| compound | symmetry | case | method | remark | result | lab value |
|---|---|---|---|---|---|---|
| InGaZnO4 | R3m | neutral In vacancy, 28-atom cell | GGA-PBEsol | - | mean radial shift ⟨Δr⟩ of the defect's first neighbours (negative if inward) 0.208 Å; largest host-atom relaxation distance 0.281 Å | - |
| intermetallic KPb2 | Fd-3m, cubic | - | GGA-PBE | - | formation energy from the elements -0.16 eV per atom | - |
| ordered Sc0.5In0.5N | R-3m, rhombohedral | - | GGA-PBEsol | - | V/N 11.8 Å3/atom | - |
| LiHS | Pmc21 | Mn substituting for Li, 25% Mn | r2SCAN meta-GGA | - | net spin magnetisation per cell 4 μB; maximum local spin moment 3.878 μB | - |
| IrCoGeSi | P2_1, monoclinic | - | PET-OMat-S (machine-learned potential) | - | formation energy from the elements -0.36 eV per atom | - |
| HfTaNb2N4 | P3m1 | neutral Ta-on-Nb antisite (site 1 of 2), 32-atom cell, from the pure elements | GGA-PBEsol | - | formation energy 0.17 eV | - |
| SnPtS4 | P2/m | sheet, 4 layers | PBE+D3(BJ) | - | computed band gap 0.96 eV | - |
| ordered W0.75Mo0.25Ge0.75Si1.25 | Cm, monoclinic | - | GGA-PBEsol | doubtful: it includes the strain energy of another functional's geometry | formation energy from the elements -0.30 eV per atom | - |
| layered alpha-lithium aluminium oxide | - | (11-20) face, 8.4 Å film | GGA-PBE | - | electron affinity (EA) 2.25 eV | - |
| Sb2STe2 | R3m | sheet, 3 layers | PBE+D3(BJ) | doubtful | work function 3.88 eV | Sb2STe2 (R-3m): work function = 5 eV (single crystal, (0001) face, two-photon photoemission) |
| TaNb3S8 | - | sheet | PET-OMat-S (machine-learned potential) | - | formation energy from the elements -1.04 eV per atom | - |
| Hf3C2N | Immm, orthorhombic | (0 0 1) face, 14.6 Å film | GGA-PBEsol | - | work function 3.89 eV | - |
| ordered PtNi3Ge0.5Si3.5 | Pm, monoclinic | Al dopant on a Ni site (AlNi) (site 6 of 6), 8.33% Al | GGA-PBE | - | electronic DOS in a window of about ±0.4 eV centered on the Fermi energy 0.370 states/eV per atom | - |
| LiAgF4 | P21/c | - | GGA-PBEsol | - | computed band gap 1.62 eV | - |
| intermetallic RhCuAl4 | I422, tetragonal | - | GGA-PBEsol | - | V/N 14.9 Å3/atom | - |
| platinum(IV) fluoride | Fdd2, orthorhombic | - | SevenNet-l3i5+D3(BJ) (machine-learned potential) | - | V/N 13.1 Å3/atom | volume = 12.71 Å³/atom (293 K, diffraction) |
| PtAsBr | P3m1 | sheet, 4 layers | PBE+D3(BJ) | doubtful | work function 5.27 eV | - |
| aurostibite (gold diantimonide) | - | neutral Sb-on-Au antisite (SbAu), 24-atom cell | r2SCAN meta-GGA | - | electronic DOS in a window of about ±0.4 eV centered on the Fermi energy 0.360 states/eV per atom | - |
| Hf2TiSnO8 (hafnium titanium tin oxide) | P2, monoclinic | - | DFT-LDA | - | V/N 13.0 Å3/atom | - |
| GeSe2 | I-42d | - | GGA-PBEsol | - | computed band gap 1.56 eV | GeSe2 (amorphous): optical gap = 2.18 eV (298 K, Tauc gap) |
| ordered Sc0.6In0.4N | Immm, orthorhombic | (0 1 0) face, 4.5 Å film | r2SCAN meta-GGA | - | VBM depth below vacuum 4.03 eV | - |
| TiSiGe | C2/m | (100) surface, 13.7 Å film | r2SCAN meta-GGA | - | work function 4.21 eV | - |
| intermetallic Pt2Ni | P-3m1, trigonal | (0001) face, 19.4 Å film | SevenNet-l3i5 (machine-learned potential) | - | surface energy per unit area 1.13 J/m^2 | - |
| Sr4NbSnTi2O12 | I4/mmm, tetragonal | - | MACE-MPA-0 (machine-learned potential) | doubtful: the cell and its end members may not have kept one structure | mixing enthalpy with respect to P4/mmm Sr2NbTiO6 and P4/mmm Sr2SnTiO6 -14.66 meV per atom | - |